Computed values

CrGeTe3, sheet by LDA => maximum local spin moment 3.240 μ_B
SiS2 (No. 14) by PBE+D3(BJ) => volume per atom 22.4 Å³/atom [measured: SiS2 (I-42d): volume = 21.34 Å³/atom (diffraction)]
ordered InTe0.5Se0.25S0.25 (No. 156) by PBE+D3(BJ) => lattice parameter along the a axis 4.133 Å, c-axis length 16.82 Å, density ρ 5.508 g/cm3, avg. NN distance rNN 2.717 Å
H2PbMoO6 (No. 148) by GGA-PBE => CBM effective mass 0.68 m₀
ordered AlP0.5As0.25Sb0.25 (No. 25) by r²SCAN => calculated minimum direct energy gap 1.055 eV
MoS2, 2D slab, biaxial in-plane strain ε = +0.5% by HSE06 => electron affinity χ 4.15 eV
Zr9W3MoCo (No. 194) by GGA-PBE => maximum local spin moment 0.000 μ_B
L10 NiCu, under biaxial strain of +4.5% in the (100) plane by GGA-PBEsol => lowest optical-branch frequency at the BZ center (negative for an imaginary mode) 168.8 cm^-1
Sb4NI (No. 156) by LDA => calculated bandgap energy 0.00 eV
stannite Cu2CdGeSe4 by GGA-PBEsol => volume per atom 22.7 Å³/atom
La2AlNiO6 (No. 123), under biaxial strain of -0.5% in the (001) plane by GGA-PBEsol => ε⊥ (normal to the (001) plane) 0.317 %
LiCa2ReO6 (Fm-3m) by GGA-PBE => volume per atom 11.6 Å³/atom
YLuSc2O6 (No. 121) by MACE-MPA-0+D3(BJ) (machine-learned potential) => volume per atom 12.2 Å³/atom
Pb2TiSnO6 (No. 25) by GGA-PBE => calculated minimum direct energy gap 1.942 eV
MoPdSi (No. 216) by GGA-PBE => lowest optical-branch frequency at the BZ center (negative for an imaginary mode) 190.5 cm^-1
famatinite Cu3SbS4 (I-42m), +0.75% biaxial strain in the (001) plane by LDA => E_strained − E_unstrained 0.608 meV atom⁻¹, average in-plane stress (tensile positive) 0.648 GPa
ordered Mg0.75Zn0.25O (No. 221) by LDA => volume per atom 9.2 Å³/atom
HfTi2NiSi4 (Pm) by GGA-PBEsol => electronic density of states near the Fermi level (within about 0.2 eV) 0.545 states/eV per atom
MnFePd2 (No. 119) by PET-OMat-S (machine-learned potential) (remark: not the ground state) => bulk modulus K 120 GPa
rocksalt TiN by LAK (remark: without LO-TO splitting) => highest-frequency Γ mode without LO–TO splitting 532 cm^-1
LaIn2Sn (No. 123), in the LaSnPb2 lattice by r²SCAN => elastic stiffness constant C44 23.59 GPa, Poisson's ratio νH in the Hill approximation 0.295, longitudinal sound speed in the polycrystalline material 3.045 km s⁻¹, polycrystalline shear wave velocity 1.643 km s⁻¹, Debye characteristic temperature from elastic data 177.0 K
VWTi2O8 (No. 47), in the HfWTi2O8 lattice by GGA-PBEsol => calculated bandgap energy 0.00 eV
NbPCl (No. 187) by optB88-vdW => volume per atom 19.5 Å³/atom
LaAl2ScO6 (No. 156) by HSEsol => calculated minimum direct energy gap 4.366 eV